r2SCAN+D4 predicts that β-silver bismuth selenide has a theoretical band gap of 0.51 eV. Experimentally, AgBiSe2 (P-3m1) has a band gap of 0.6 eV (at an unstated temperature). HSE06@PBE predicts that the (100) surface of Zn3O2S (space group Imm2) (3.5 Å film) has a theoretical band gap of 4.07 eV. HSE06+D3(BJ)-ATM gives a (110) slab of orthorhombic HfPtS2Se2 (space group Imm2, orthorhombic) (10.6 Å slab) a theoretical band gap of 0.87 eV. r2SCAN+D3(BJ) gives a nanosheet of monoclinic BiSbSeTe2 (space group Pm, monoclinic) (layer count 1) a theoretical band gap of 0.81 eV. PBEsol gives orthorhombic CoPdAs (space group Pnma, orthorhombic) a theoretical band gap of 0.00 eV. LDA predicts that a (001)-oriented film of GaAl4 (t_film ≈ 12 Å, surface ∥ parent {311}_cubic) has a theoretical band gap of 0.00 eV. LDA predicts that a (110) slab of D03-ordered triiron aluminide (6.1 Å slab) has a theoretical band gap of 0.00 eV. Measurements on bulk Fe3Al (Fm-3m) find a band gap of 0 eV (metallic, no gap). PBEsol gives a (11-20) slab of trigonal PdNiBi2 (space group P-3m1, trigonal) (8.5 Å slab) a theoretical band gap of 0.00 eV. PBE predicts that a (11-20) slab of B82-Zr2Al (7.3 Å slab) has a theoretical band gap of 0.00 eV. In experiments on bulk Zr2Al (phase not stated), the band gap is 0 eV (metallic, no gap). HSE06 gives rock-salt BaS (space group Fm-3m) a theoretical band gap of 3.02 eV. Experiment gives BaS (Fm-3m) a band gap of 3.8 eV (rock salt). LDA gives a nanosheet of rhombohedral titanium ditelluride (TiTe2) (space group R3m, rhombohedral) (layer count 2) (remark: doubtful: the gap is so narrow that the bands may be crossed or inverted) a theoretical band gap of 0.03 eV. In experiments on bulk TiTe2 (P-3m1), the band gap is 0 eV (metallic, no gap). PBE+D4 gives a nanosheet of monoclinic In6TeSe2S3 (space group Cm, monoclinic) (layer count 1) a theoretical band gap of 1.56 eV. r2SCAN+rVV10 predicts that a nanosheet of monoclinic ZnPS3 (space group C2/m, monoclinic) (layer count 2) has a theoretical band gap of 2.68 eV. As measured, ZnPS3 (C2/m) has an optical gap of 3.3 eV (taking the gap as direct, at room temperature, from a Tauc plot of absorption, on a single crystal). PBEsol predicts that a (110)-oriented film of indium arsenide (InAs) (about 11 Å thick, with antimony in place of the outermost arsenic) has a theoretical band gap of 0.39 eV. HSE06@PBE predicts that SnSi11 (space group Pmm2) has a theoretical band gap of 0.75 eV. LDA gives the (010) surface of HfZrO4 (space group P21/m) (3.6 Å film) a theoretical band gap of 3.51 eV. LDA gives a (11-20) slab of L11 CoPt (9.3 Å slab) a theoretical band gap of 0.00 eV. Experiment gives bulk CoPt (phase not stated) a band gap of 0 eV (metallic, no gap). PBE0@PBE predicts that WSSe (space group P-3m1) has a theoretical band gap of 1.96 eV. As measured, WSSe (P3m1) has an optical gap of 1.9 eV (film, 1 layer, 0 K, photoluminescence). HSE06 predicts that a (001) slab of monoclinic Ru2GeSi (space group P21, monoclinic) (9.7 Å slab) has a theoretical band gap of 0.41 eV. Measurements on bulk RuSi0.5Ge0.5 (alloy, P213) find a band gap of 0.2 eV (electrical transport). PBEsol predicts that a (0001) slab of alpha-gallium oxide (4.5 Å slab) has a theoretical band gap of 2.47 eV. Experimentally, bulk Ga2O3 (α, corundum, R-3c) has a band gap of 5.1 eV. HSE06@PBE predicts that tetragonal SnSiO4 (space group P-421m, tetragonal) has a theoretical band gap of 3.97 eV. revPBE gives orthorhombic ScVSi4 (space group F222, orthorhombic) a theoretical band gap of 0.00 eV. HSE06 gives a nanosheet of trigonal GeSSe (space group P3m1, trigonal) (layer count 1) a theoretical band gap of 0.83 eV. r2SCAN gives a (010) slab of monoclinic AgCu4Al5 (space group Cm, monoclinic) (8.2 Å slab) a theoretical band gap of 0.00 eV.